InO [I4/mmm], Pb substituting for In, 5.56% Pb by HSE06 => calculated widest gap near the Fermi level 1.090 eV, calculated gap between filled and empty levels 0.000 eV
ZnV2O6 [C2], Mg_V, 1/8 substitution by r2SCAN (remark: doubtful) => calculated widest gap near the Fermi level 1.145 eV; vs lab value: undoped ZnV2O6 (C2/m): band gap = 2.09 eV (powder, diffuse reflectance)
beta-Ba2TiO4, Er_Ti, 1/4 substitution by MVS (remark: doubtful) => calculated widest gap near the Fermi level 2.253 eV
α-cristobalite SiO2 [P4_12_12], P_Si, 1/16 substitution by AM05 => calculated widest gap near the Fermi level 5.637 eV, calculated gap between filled and empty levels 0.000 eV; vs lab value: undoped SiO2 (quartz, P3121): band gap = 9.0 eV (approximate)
ordered Ga0.375Al0.625P [Amm2], As_P (site 5 of 6), 1/16 substitution by DD-PBE0 => calculated widest gap near the Fermi level 2.171 eV, calculated gap between filled and empty levels 2.171 eV
Al4PAsSb2 [Amm2] by MGGAC => calculated widest gap near the Fermi level 1.536 eV, calculated gap between filled and empty levels 1.536 eV
GeBi2Sb2Te7 [P-3m1], Te_i^0, simulation box of 36 atoms by HSE06 => calculated widest gap near the Fermi level 0.694 eV, calculated gap between filled and empty levels 0.694 eV
AgCoF4 [P2/m], Rh_Co, 1/4 substitution by HSE06 (remark: doubtful) => calculated widest gap near the Fermi level 1.490 eV
ordered Ge0.2Si0.8 [I-4m2], As_Si (site 4 of 5), 6.25% As-doped by r2SCAN => calculated widest gap near the Fermi level 0.510 eV, calculated gap between filled and empty levels 0.000 eV; vs lab value: Ge0.2Si0.8 (alloy, amorphous): optical gap = 1.62 eV (film, hydrogenated (a-Si1-xGex:H), glow discharge)
Ba2Sn3S8 [C2/m] by r2SCAN => calculated widest gap near the Fermi level 1.371 eV, calculated gap between filled and empty levels 1.371 eV
GeBi4Te7 [P-3m1], Nb_Bi (site 2 of 2), 1/12 substitution by HISS => calculated widest gap near the Fermi level 0.407 eV, calculated gap between filled and empty levels 0.000 eV, net spin moment of the cell 2 μB, largest spin moment on one atom 1.795 μB; vs lab value: undoped GeBi4Te7 (P-3m1): band gap = 0.21 eV (electrical resistivity)
Te4O9 [R-3] by PBEsol+U+SOC => calculated widest gap near the Fermi level 2.350 eV, calculated gap between filled and empty levels 2.350 eV
RaMg2S3 [Immm], As_S (6-fold site), 1/27 substitution by DD-r2SCANH (remark: doubtful) => calculated widest gap near the Fermi level 2.000 eV
Mg2AgInS4 [I-42m] by AM05 => calculated widest gap near the Fermi level 1.678 eV, calculated gap between filled and empty levels 1.678 eV
Cs3PdH5 [P4/mbm] by B3PW91 => calculated widest gap near the Fermi level 3.607 eV, calculated gap between filled and empty levels 3.607 eV
α-Zn3P2 [P42/nmc], Br substituting for P (site 1 of 3), 1 in 16 by r2SCAN+SOC => calculated widest gap near the Fermi level 0.520 eV, calculated gap between filled and empty levels 0.000 eV; vs lab value: undoped Zn3P2 (P42/nmc): band gap = 1.5 eV
In5Al2Sb7 [Cm], Ga substituting for In (site 1 of 5), 1 in 15 by RS-DDH => calculated widest gap near the Fermi level 0.459 eV, calculated gap between filled and empty levels 0.459 eV
In2Ga2P3As [Amm2], neutral Ga vacancy (next to 4 P), 32-atom cell by PBEsol => calculated widest gap near the Fermi level 0.658 eV, calculated gap between filled and empty levels 0.000 eV
KNbO3 [Amm2], Ca_K, 1/6 substitution by optB88-vdW => calculated widest gap near the Fermi level 1.754 eV, calculated gap between filled and empty levels 0.000 eV
NiCr2TiO6 [R3], Zr_Ti, 1/4 substitution by r2SCAN => calculated widest gap near the Fermi level 1.895 eV, calculated gap between filled and empty levels 1.895 eV
Y2CrMnO6 [P2_1/c] by PBEsol (remark: not the ground state; doubtful) => calculated widest gap near the Fermi level 0.240 eV
HfGeO4 [C2/c], P_O, 1/16 substitution by r2SCAN => calculated widest gap near the Fermi level 1.781 eV, calculated gap between filled and empty levels 1.127 eV
Mg2Cu4Si2S2SbTe5 [P1], small pair separation by HSE06 => calculated widest gap near the Fermi level 1.001 eV, calculated gap between filled and empty levels 0.157 eV
AlAsO4 [Cmmm] by rMGGAC => calculated widest gap near the Fermi level 2.649 eV, calculated gap between filled and empty levels 2.649 eV